LC-ωPBE predicts that Ca2GaIO6 (R3) has a lowest Γ-point phonon frequency excluding acoustic modes (imaginary reported as negative) of 103.8 1/cm.
r²SCAN predicts that ordered Sc0.5Al0.5N (P3m1) (-1.6% biaxial strain in the (0001) plane) (remark: without LO-TO splitting) has an ω_max(Γ) of 788 1/cm.
HISS gives VGeO4 (I-4) (-1% uniaxial strain along [001]) a V/N of 18.5 A^3/atom.
PBEsol predicts that ordered MgSe0.75Te0.25 (Cm) (+1% uniaxial strain along [010], other dimensions held) (remark: without LO-TO splitting) has an ω_max(Γ) of 299 1/cm.
PBEsol gives LuNbO4 (lutetium orthoniobate) (P21/c) an elastic-constant Debye temperature TD of 500.4 K.
HISS+SOC predicts that Hf2CP (P63/mmc) has a computed bandgap energy of 0.00 eV.
DSH gives In3AlP2As2 (Cm) a computed bandgap energy of 1.43 eV.
PET-OMat-S (machine-learned potential) predicts that Na2LiRhH6 (P-3m1) has a formation energy per atom of -0.39 eV/atom.
r²SCAN predicts that YZnCuSi2 (I-4m2) has a density of electronic states g(E) within roughly 0.2 eV on either side of the Fermi level of 0.272 states/eV per atom, a free-carrier plasma energy averaged over all directions of 3.676 eV, a ħω_p,ab of 3.703 eV, a Drude plasma energy ħω_p along the c axis of 3.621 eV, a mean ρ0 × λ over crystal directions of 23.10 10⁻¹⁶ Ω m² and a resistivity–mean free path product in the basal plane of 23.71 10⁻¹⁶ Ω m².
PBEsol gives FeRuSi2 (P4/mmm) a speed of sound (shear waves, polycrystal) of 3.821 km s⁻¹ and an elastic-constant Debye temperature TD of 565.2 K.
MACE-MPA-0 (machine-learned potential) gives ordered GeS0.5Se0.25Te0.25 (Cm) (at 2 GPa) (remark: without LO-TO splitting) an ω_max(Γ) of 238 1/cm.
PET-MAD-S 1.6 (machine-learned potential) gives KGaO2 (potassium metagallate) (P-3m1) an elastic modulus C44 of 40.49 GPa, a Poisson's ratio from the Hill-averaged bulk and shear moduli of 0.286, a longitudinal wave velocity of the polycrystalline aggregate of 6.436 km s⁻¹, a speed of sound (shear waves, polycrystal) of 3.521 km s⁻¹ and an elastic-constant Debye temperature TD of 508.2 K.
r²SCAN gives W3Cu (Pm-3n) a bulk modulus of 283 GPa.
r²SCAN predicts that Ba3HfZrTiO9 (P3m1) has a largest normal-mode wavenumber at the simulation cell's Brillouin-zone center of 788.9 1/cm.
rSCAN predicts that Sc2InYN4 (P4mm) has a computed Eg (direct) of 0.803 eV.
PBEsol gives NaCrTiS4 (Cm) (at 10 GPa) a computed bandgap energy of 0.00 eV.
r²SCAN predicts that Ta2Nb2CN (P3m1) has a density of electronic states g(E) within roughly 0.2 eV on either side of the Fermi level of 0.381 states/eV per atom.
PBEsol predicts that anatase titanium(IV) oxide (I41/amd) (remark: doubtful: two programs disagree under PBEsol) has a κph(300 K) perpendicular to the c axis of 11.86 W/(m K) and a c-axis κ_lat at 300 K of 6.272 W/(m K). In the lab, TiO2 (I41/amd) shows a thermal conductivity of 13.9 W/(m K) (film, 345 nm, in the basal plane, 295 K, beam-offset time-domain thermoreflectance) and a thermal conductivity of 4.3 W/(m K) (film, 345 nm, along c, 295 K, time-domain thermoreflectance).
PBEsol predicts that AlB3P2As2 (P3m1) (+2% biaxial strain in the (0001) plane) has a lowest Γ-point phonon frequency excluding acoustic modes (imaginary reported as negative) of 67.11 1/cm.
rVV10 predicts that YHCl2 (P63/mmc) has a formation energy per atom of -1.97 eV/atom.
HSE06 predicts that Cs2LiSbCl6 (Fm-3m) has a computed bandgap energy of 3.79 eV.
TASK predicts that Ca2ScAgO4 (P4/mmm) has a computed bandgap energy of 3.35 eV.
revTPSS gives MgFeO4 (Pnc2) (on the lattice of MgRuO4) a net spin moment of 0.33 μ_B/atom.
LDA gives ordered CdS0.25Se0.5Te0.25 (P-4m2) an elastic modulus C13 of 50.31 GPa, an elastic modulus C33 of 66.18 GPa, an elastic modulus C44 of 22.54 GPa, a Poisson's ratio from the Hill-averaged bulk and shear moduli of 0.370, a longitudinal wave velocity of the polycrystalline aggregate of 3.698 km s⁻¹ and a speed of sound (shear waves, polycrystal) of 1.679 km s⁻¹.
HSE06 gives Zr3Ga (Pmmn) a computed bandgap energy of 0.00 eV.
PET-OMAD-S (machine-learned potential) predicts that MgYAu2 (Fm-3m) (remark: without LO-TO splitting) has an ω_max(Γ) of 216 1/cm.
RPA@r2SCAN predicts that CsYRuH6 (F-43m) has a formation energy per atom of -0.19 eV/atom.
evGW0@PBEsol predicts that Ga2S2Te (Cc) (-1.5% uniaxial strain along [100]) has a computed Eg (direct) of 2.940 eV.
r²SCAN gives ordered Mo2CSi0.5Ge0.5 (P-6m2) a density of 8.092 g/cm^3, a mean nearest-neighbour (NN) spacing of 2.257 Å, a unit-cell edge length a of 3.122 Å, a unit cell dimension c of 12.37 Å and a mean distance d_avg of the 3 nearest atoms from the Mo site of 2.129 Å.
HSE06 predicts that In3GaN4 (Cm) has a computed bandgap energy of 1.03 eV.
HSE06 predicts that ordered In0.2Ga0.4Al0.4As (I-4m2) has a computed bandgap energy of 1.47 eV.
r²SCAN predicts that ordered In0.4Ga0.6P0.8As0.2 (Imm2) has an electron band mass of 0.09 mₑ.